Simulation summary

With GGA-PBE, we obtain for rhombohedral NiCuSeTe [R3m, rhombohedral] a density of states within about 0.2 eV of the Fermi level of 0.601 states/eV per atom and a mean Fermi velocity of 5.503 10⁵ m/s. Calculations on tetragonal In$_2$PAs [P$\bar{4}$m2, tetragonal] (+0.75% strain applied along the [001] axis) with GGA-PBEsol yield a lowest optical phonon at the zone centre (negative if imaginary) of 58.50 cm⁻¹. Calculations on orthorhombic Sb$_2$Se$_3$ [Pnma, orthorhombic] (-0.75% strain applied along the [010] axis) with PBE+D3(BJ) yield a lattice constant a of 11.70 Å, a lattice constant b of 3.959 Å, a lattice constant c of 11.35 Å, a density of 6.072 g/cm³, a mean distance to the nearest neighbour of 2.690 Å and a shortest distance from Sb to its first shell of neighbours of 2.642 Å. When Sb2Se3 (Pnma) is measured, a = 11.781, b = 3.977, c = 11.631 Å (powder X-ray diffraction, on the paper's own axes). When unstrained Sb2Se3 (Pnma) is measured, the density is 5.81 g/cm³ (300 K). Calculations on orthorhombic SnInLu [Imma, orthorhombic] with GGA-PBE yield a formation energy of -0.2 eV/atom. Calculations on trigonal Al$_3$P$_2$As [P3m1, trigonal] with GFN1-xTB (tight binding) (remark: without LO-TO splitting) yield a highest zone-center phonon frequency of 414 cm-1. With PET-MAD-S 1.6 (machine-learned potential), we obtain for vacancy-ordered double perovskite Cs$_2$TeCl$_6$ (-0.8% strain applied along the [110] axis) an energy relative to the unstrained cell of 0.134 meV/atom and a uniaxial stress, positive in tension of -0.153 GPa. With GGA-PBEsol, we obtain for LuCo4P2 [P42/mnm] an elastic constant C33 of 382.9 GPa, an elastic constant C44 of 123.5 GPa, a Poisson's ratio (Hill average) of 0.286, a longitudinal speed of sound in a polycrystal of 6.279 km/s, a transverse speed of sound in a polycrystal of 3.438 km/s and an elastic Debye temperature of 500.8 K. With RPBE, we obtain for Ni2Zn3Si [Fd-3m] (at 3 GPa) (remark: doubtful) a density of states within about 0.4 eV of the Fermi level of 0.310 states/eV per atom. With GGA-PBE, we obtain for rhombohedral MnScO$_3$ [R$\bar{3}$c, rhombohedral] a density of states within about 0.2 eV of the Fermi level of 0.121 states/eV per atom, a spin polarisation near the Fermi level of 96.17 % and a largest spin moment on one atom of 3.272 μB. Measurements on MnScO3 (hexagonal, P63cm) find an ordered moment of 4 μB (for Mn, 4.2 K, approximate). Calculations on tetragonal Pb$_2$SnCa [P4/mmm, tetragonal] with PET-OMAD-S (machine-learned potential) yield a formation energy of -0.4 eV/atom. Calculations on Cu6SnGe [Pmm2] with GGA-PBE yield a density of states within about 0.2 eV of the Fermi level of 0.272 states/eV per atom. Calculations on trigonal MoWSe$_2$Te$_2$ [P3m1, trigonal] ((0001) plane strained biaxially by -2%) with rev-vdW-DF2 yield a lattice constant a of 3.350 Å, a lattice constant c of 13.72 Å, a density of 8.627 g/cm³, a mean distance to the nearest neighbour of 2.601 Å, a shortest distance from Se to its first shell of neighbours of 2.541 Å and a longest distance from Se to its first shell of neighbours of 2.548 Å.